First-principles data

Within r²SCAN, rhombohedral Al4C3 (R-3m) (-1.5% biaxial strain in the (0001) plane) is found to have a CBM effective mass of 0.35 m_e.

Within PBEsol, rhombohedral Bi1 Ni1 O3 (R3c) ((0001)-plane biaxial strain: -0.5%) is found to have an atomic volume of 11.1 Å^3/atom.

Within PET-MAD-S 1.6 (machine-learned potential), monoclinic Hf1 Si8 Ta1 Ti2 (Pm) is found to have an atomic volume of 14.7 Å^3/atom.

Within LAK, A15 V3Si (Pm-3n) is found to have a calculated Eg of 0.00 eV. In experiments on it, the band gap is 0 eV (a metal, no gap).

Within r²SCAN, orthorhombic Co1 Lu4 Sn8 (Pmm2) ((001)-plane biaxial strain: +0.5%) is found to have a calculated Eg of 0.00 eV.

tetragonal Cd2 Mg1 O6 W1 (I4/m) was studied in r²SCAN, where its CBM effective mass equals 0.34 m_e.

Within PBEsol, RbCuTiN2 (P-4m2) is found to have a calculated lowest direct band-gap energy E_dir of 1.238 eV.

monoclinic Nb1 O5 Ta1 (Pm) ((001)-plane biaxial strain: +1.5%) was studied in MACE-MPA-0 (machine-learned potential), where its atomic volume equals 14.6 Å^3/atom.

Within LDA, 4H-SiC (P6_3mc) ((0001)-plane biaxial strain: -1.2%) is found to have a CBM effective mass of 0.35 m_e. In the lab, unstrained SiC (4H, P63mc) shows an electron mass of 0.36 m_e (300 K).

orthorhombic Al1 Sb1 (Pmmn) ((100)-plane biaxial strain: +1.6%, cell clamped out of plane) was studied in r²SCAN (remark: doubtful), where its average DOS within approximately ±0.2 eV of the Fermi level equals 0.529 states/eV per atom, its average band velocity magnitude at EF equals 7.174 10⁵ m/s, its energy relative to the unstrained structure equals 5.312 meV atom⁻¹ and its mean in-plane stress (negative in compression) equals 2.217 GPa.

tetragonal Cu1 F1 P1 Sn1 (P4/mmm) was studied in PBE, where its length of lattice vector a equals 3.977 Å, its length of lattice vector c equals 4.520 Å, its ρ_calc equals 5.393 g/cm3 and its mean nearest-neighbor separation equals 2.260 Å.

Within PBEsol, rhombohedral Cd1 S2 Zn1 (R3m) (uniaxially strained by -2.4% along [0001]) is found to have a calculated lowest direct band-gap energy E_dir of 1.321 eV.

orthorhombic Sb2Se3 (Pnma) was studied in PBE+D3(BJ), where its atomic volume equals 26.3 Å^3/atom. When Sb2Se3 (Pnma) is measured, the volume is 26.92 Å³/atom (diffraction).

tetragonal Cd2 Se1 Te1 (P-4m2) was studied in PBEsol, where its length of lattice vector a equals 4.458 Å, its length of lattice vector c equals 6.268 Å, its ρ_calc equals 5.750 g/cm3 and its mean nearest-neighbor separation equals 2.695 Å.

Within HSE03, a nanosheet of Mo1 S4 W1 (in-plane uniaxial ε = +3%, ⊥ shortest lattice translation, other dimensions kept constant) is found to have an IP of 6.12 eV.

orthorhombic In1 Se1 (Pnnm) was studied in MACE-MPA-0 (machine-learned potential), where its formation energy equals -0.48 eV per atom. Experimentally, In1 Se1 (rhombohedral, R3m) has a formation enthalpy of -118 kJ/mol, or -0.6115 eV/atom (298 K).